{"compound": "GeP (germanium monophosphide)", "system": "neutral point defect Ge_{P} (site 3 of 3) in a sheet, supercell size: 36 atoms", "method": "PBE", "calculated widest gap in the density of states around E_F [eV]": 1.457, "calculated energy separation between the highest filled and lowest empty states [eV]": 0.000}
{"compound": "HfTaSe2Te2", "space_group": "Pm", "system": "sheet, 1 layer", "method": "PBE+D3(BJ)", "remark": "doubtful", "WF [eV]": 4.7}
{"compound": "HfC", "space_group": "P63mc", "system": "Sb substituting for Hf (5-fold site), 1 in 16", "method": "PBEsol", "lattice constant a [Å]": 3.614, "c lattice constant [Å]": 10.88, "doped-site bond distance d_avg, averaged over the 5 nearest neighbours [Å]": 2.406, "volume change per atom [%]": 8.996}
{"compound": "B4 magnesium selenide", "system": "(101̄0) surface plane, 18.3 Å thick film", "method": "PBE+D3(BJ)", "valence band maximum below the vacuum level [eV]": 6.2}
{"compound": "InGaSe₂", "space_group": "R3m", "system": "isolated sheet, 1L", "method": "PBE0@PBE", "calculated electronic band gap [eV]": 3.0}
{"compound": "In₂TeSe", "space_group": "Cm", "system": "isolated sheet, 1L", "method": "MACE-MPA-0+D3(BJ) (machine-learned potential)", "cleavage energy [J/m²]": 0.3}
{"compound": "PbSnO₂", "space_group": "P4/nmm", "system": "isolated sheet, 4-layer slab", "method": "optB86b-vdW", "electron affinity (EA) [eV]": 4.1}
{"compound": "In₃NAs₂", "space_group": "P3m1", "system": "point defect S_{As} (site 2 of 2), 25% S-doped", "method": "PBEsol+D3", "density of states N(E) averaged over approximately E_F ± 0.4 eV [states/eV per atom]": 0.217}
{"compound": "BN", "space_group": "P-6m2", "system": "under -3% of biaxial strain in the (0001) plane", "method": "rev-vdW-DF2", "lattice constant a [Å]": 2.435, "c lattice constant [Å]": 6.464, "measured": "unstrained BN (α-BN, graphite type, P-6m2): a = 2.504, c = 6.674 Å"}
{"compound": "4H-zinc(II) sulfide", "system": "neutral point defect v_{Zn} (site 2 of 2), 32-atom supercell, S-rich conditions", "method": "MACE-MPA-0 (machine-learned potential)", "defect formation enthalpy ΔH_f [eV]": 2.0}
{"compound": "InN (indium(III) nitride)", "system": "(101̄0) surface plane, 9.3 Å thick film", "method": "r²SCAN", "electron affinity (EA) [eV]": 4.7, "measured": "InN (P63mc): electron affinity = 5.8 eV (approximate value)"}
{"compound": "InGaSSe", "space_group": "R3m", "system": "isolated sheet, 3-layer slab", "method": "PBEsol+D3(BJ)", "calculated electronic band gap [eV]": 1.0}
{"compound": "CdHgTe₂", "space_group": "P3m1", "system": "(112̄0) surface plane, 4.6 Å thick film", "method": "PBE+D3", "electron affinity (EA) [eV]": 3.4}
{"compound": "Na₄SSe", "space_group": "P4/mmm", "method": "AM05", "volume [Å³/atom]": 25}
{"compound": "TiW", "space_group": "P2₁/m", "method": "PBEsol", "lattice constant a [Å]": 2.746, "unit cell dimension b [Å]": 4.463, "c lattice constant [Å]": 5.228, "calculated density [g cm⁻³]": 12.22, "mean nearest-neighbour (NN) spacing [Å]": 2.695, "lattice parameter β (conventional cell) [°]": 100.7}
{"compound": "CdAs₂ (cadmium diarsenide)", "space_group": "I4₁22", "system": "neutral point defect Hᵢ, 24-atom supercell, As-rich conditions", "method": "PET-OMAD-S (machine-learned potential)", "defect formation enthalpy ΔH_f [eV]": 0.7}
{"compound": "NaLaZr₂O₆", "space_group": "Imm2", "system": "neutral point defect v_{La}, supercell size: 40 atoms", "method": "r²SCAN", "total spin moment m_s of the cell [μB]": 3, "maximum local spin moment [μB]": 0.283}
{"compound": "SnSiGe₂", "space_group": "P4̄m2", "method": "r²SCAN", "volume [Å³/atom]": 25}
{"compound": "tetragonal tin(II) fluoride", "method": "PBEsol", "lattice constant a [Å]": 5.049, "c lattice constant [Å]": 8.182, "calculated density [g cm⁻³]": 4.990, "mean nearest-neighbour (NN) spacing [Å]": 2.127, "shortest nearest-neighbor distance [Å]": 2.127, "measured": "SnF2 (monoclinic, C2/c): density = 4.87 g/cm³ (single crystal)"}
{"compound": "Mg₃ZnSn₂O₈", "space_group": "Pm", "method": "PBE", "ΔE_f [eV per atom]": -2.0}
{"compound": "K₄Na₄Si₃GeAs₈", "space_group": "C2", "method": "PBE", "remark": "doubtful", "harmonic average of the effective mass of holes over crystal directions [m₀]": 1.154}
{"compound": "YScN₂", "system": "thin film exposing the (110) face, ~10 Å thick ({100} of the parent cubic lattice), outermost Y replaced by In", "method": "revTPSS", "calculated electronic band gap [eV]": 0.4}
{"compound": "Mg₂Zn₃S₅", "space_group": "Cm", "system": "neutral point defect Zn_{Mg} (site 2 of 2), supercell size: 30 atoms", "method": "PBEsol", "average nearest-neighbor outward relaxation at the defect site [Å]": -0.087, "displacement d_max of the most displaced host atom [Å]": 0.091}
{"compound": "α-quartz silicon dioxide", "system": "(101̄0) surface plane, 7.1 Å thick film", "method": "PBEsol", "remark": "doubtful: the cell's symmetry or starting geometry may have kept it from a lower structure", "valence band maximum below the vacuum level [eV]": 7.4, "measured": "SiO2 (amorphous): ionisation energy = 9.4 eV"}
{"compound": "MgY₂GeSb", "space_group": "Pmc2₁", "method": "PW91", "density of states N(E) averaged over approximately E_F ± 0.4 eV [states/eV per atom]": 0.424}
{"compound": "Ca2ZnN2", "space_group": "I4/mmm", "system": "(110) surface, 10.0 Å film", "method": "LDA", "remark": "doubtful: it includes the strain energy of another functional's geometry", "surface energy [J/m²]": 0.8}
{"compound": "AlB2-type VB2", "space_group": "P6/mmm", "method": "LDA", "density of states N(E) averaged over approximately E_F ± 0.2 eV [states/eV per atom]": 0.415, "mean magnitude of the group velocity on the Fermi surface [10⁵ m/s]": 4.849}
{"compound": "orthorhombic germanium(II) sulfide", "space_group": "Pnma", "method": "PBEsol", "remark": "doubtful: it includes the strain energy of another functional's geometry", "ΔE_f [eV per atom]": -0.3, "measured": "formation enthalpy = -69 kJ/mol (orthorhombic)"}
{"compound": "HfPtSi", "space_group": "Pnma", "method": "PBEsol", "lattice constant a [Å]": 6.531, "unit cell dimension b [Å]": 3.866, "c lattice constant [Å]": 7.500, "calculated density [g cm⁻³]": 14.09, "mean nearest-neighbour (NN) spacing [Å]": 2.549, "shortest nearest-neighbor distance [Å]": 2.463, "measured": "a = 6.55, b = 3.881, c = 7.505 Å (quoted from experiment, on the paper's own axes)"}
{"compound": "MgBe3O4", "space_group": "P3m1", "system": "(11-20) surface, 5.7 Å film", "method": "PBE", "valence band maximum below the vacuum level [eV]": 6.2}
{"compound": "Ta₃Mo₃N₄", "space_group": "P4mm", "system": "(110) surface plane, 6.5 Å thick film", "method": "PET-OMat-S (machine-learned potential)", "surface energy [J/m²]": 1.8}
{"compound": "ZnO", "space_group": "F-43m", "system": "(110) surface, 4.9 Å film", "method": "LDA", "remark": "doubtful: it includes the strain energy of another functional's geometry", "surface energy [J/m²]": 1.2}